crystal & space group & system & experiment & functional & result \\
\hline
Fr$_{4}$TlBr$_{5}$ & I4 & - & - & r2SCAN+rVV10 & mean Bader basin volume V$_{Bader}$ of Fr 45.8 Å³; mean Bader basin volume V$_{Bader}$ of Tl 36.9 Å³; mean Bader basin volume V$_{Bader}$ of Br 46.5 Å³ \\
VCoSb & F-43m & - & - & r2SCAN + SOC & orbital magnetic moment of vanadium with spins along the a axis -0.020 μ_B; orbital magnetic moment of cobalt with spins along the a axis 0.036 μ_B \\
BaSr$_{4}$Ca$_{2}$ & C2/m & - & - & DFT-r2SCAN & bulk modulus B$_{0}$ 12 GPa \\
Ba3MgZn7 & Cmcm & - & - & DFT-r2SCAN & mean atomic volume 27 Å³ per atom \\
YFeAl$_{5}$ & P4/mmm & - & - & DFT-r2SCAN & Fermi-level DOS projected onto Y 4d orbitals (per eV per Y atom) 0.33; Fermi-level DOS projected onto Fe 3d orbitals (per eV per Fe atom) 0.63; Fermi-level DOS projected onto Al 3p orbitals (per eV per Al atom) 0.16 \\
BaNiPdSb$_{2}$ & I$\bar{4}$m2 & - & - & DFT-r2SCAN & electric field gradient V$_{zz}$ at Sb 21.4 ×10²¹ V/m²; antimony electric field gradient (EFG) asymmetry parameter 0.15; absolute value of eQV_zz/h at the antimony nucleus 281 MHz; highest-frequency Sb NQR line 84.1 MHz \\
stibiopalladinite (Pd$_{5}$Sb$_{2}$) & - & - & - & DFT-r2SCAN & Re(ε) at 633 nm -5.7; absorptive part ε$_{2}$ of the complex permittivity for 633 nm light 17 \\
Ba$_{3}$Ga$_{2}$Se$_{6}$ & C2/c & - & - & r2SCAN+rVV10 & shortest Ga–Se bond length 2.37 angstrom; shortest Ba–Se bond length 3.23 angstrom \\
CaTi$_{2}$Ir$_{3}$ & P4/mmm & - & - & DFT-r2SCAN & elastic modulus c$_{11}$ 280 GPa; elastic modulus c$_{12}$ 72.7 GPa; elastic modulus c$_{13}$ 102 GPa; elastic modulus c$_{33}$ 278 GPa; elastic modulus c$_{44}$ 63.5 GPa; elastic modulus c$_{66}$ 75.1 GPa \\
Ti5Pt3O & P63/mcm & - & - & DFT-r2SCAN & hyperbolic spectral bandwidth Δ(ħω) 0.00 eV; average imaginary part of the interband relative permittivity (800–2500 nm) 36 \\
PbAl$_{2}$Se$_{2}$S$_{2}$ & Cccm & - & - & r2SCAN+rVV10 & electron occupation of the 3p subshell per sulfur atom 4.7; mean energy of the filled sulfur 3p states measured from the valence band edge -2.18 eV \\
K$_{3}$Np$_{2}$PuSe$_{6}$ & C2/m & 237Np Mössbauer spectrum & - & r2SCAN+rVV10 & Np Mössbauer shift δ (w.r.t. NpAl$_{2}$) 23 mm/s \\
NiPdSb & P4/nmm & - & - & DFT-r2SCAN & Fermi-level DOS projected onto Ni 3d orbitals (per eV per Ni atom) 0.81; Fermi-level DOS projected onto Pd 4d orbitals (per eV per Pd atom) 0.36; Fermi-level DOS projected onto Sb 5s orbitals (per eV per Sb atom) 0.067; Fermi-level DOS projected onto Sb 5p orbitals (per eV per Sb atom) 0.59 \\
Sr$_{2}$PdAuGa$_{4}$ & Amm2 & - & - & DFT-r2SCAN & ρ × λ (worst axis) 21.5 ×10⁻¹⁶ Ω m² \\
C$_{14}$H$_{14}$Sn & P$\bar{1}$ & - & - & r2SCAN+rVV10 & mean atomic volume 9 Å³ per atom \\
Tl3NpSb2Te6 & C2/m & 121Sb Mössbauer spectrum & - & r2SCAN+rVV10 & Sb Mössbauer shift δ (w.r.t. InSb) -6.75 mm/s; eQV_zz(Sb) 1.51 mm/s; electric field gradient V$_{zz}$ at Sb -3.43 ×10²¹ V/m²; antimony electric field gradient (EFG) asymmetry parameter 0.22 \\
Tl$_{2}$AcScTe$_{4}$ & P2/m & - & - & r2SCAN+rVV10 shifted to the HSE06 gap & index of refraction along b at a wavelength of 589 nm 3.65; refractive index for 589 nm light polarised at an angle of 33° to the a-axis 3.65; refractive index n for 589 nm light polarised at 15° to the c axis 3.82 \\
Hf$_{2}$ON$_{2}$ & I4/mmm & - & - & DFT-HSE06 & calculated minimum direct energy gap 3.37 eV; calculated band gap including spin-orbit coupling 3.04 eV; calculated minimum direct band gap with spin-orbit coupling 3.27 eV \\
PtSc$_{6}$Se$_{3}$S$_{2}$ & C2/m & - & - & DFT-r2SCAN & calculated band gap including spin-orbit coupling 0.00 eV \\
Cs2KAgF6 & Fm-3m & - & volume = 19.31 Å³/atom (diffraction) & DFT-r2SCAN & mean atomic volume 20 Å³ per atom \\
La$_{6}$Ir$_{2}$AsSe$_{3}$ & C2/m & - & - & r2SCAN+rVV10 & mean atomic volume 28 Å³ per atom \\
La$_{2}$InGa$_{2}$ & C2/m & - & - & DFT-r2SCAN & N(E$_{F}$) 0.37 per eV per atom \\
Ba$_{2}$InGa$_{2}$As$_{4}$ & C2/m & - & - & r2SCAN+rVV10 & elastic modulus c$_{44}$ 24.9 GPa; elastic modulus c$_{55}$ 26.2 GPa; elastic modulus c$_{66}$ 26.1 GPa; elastic modulus c$_{15}$ -0.4 GPa; elastic modulus c$_{25}$ 4.9 GPa; elastic modulus c$_{35}$ 3.2 GPa \\
MnZr$_{4}$(PO$_{4}$)$_{6}$ & R$\bar{3}$ & - & - & DFT-HSE06 & calculated energy band gap 5.7 eV \\